LAK run on C54-TiSi2, pressure: 2.5 GPa finished: theoretical energy band gap = 0.00 eV; vs measured: TiSi2 (Fddd) at ambient pressure: band gap 0 eV (a metal, no gap)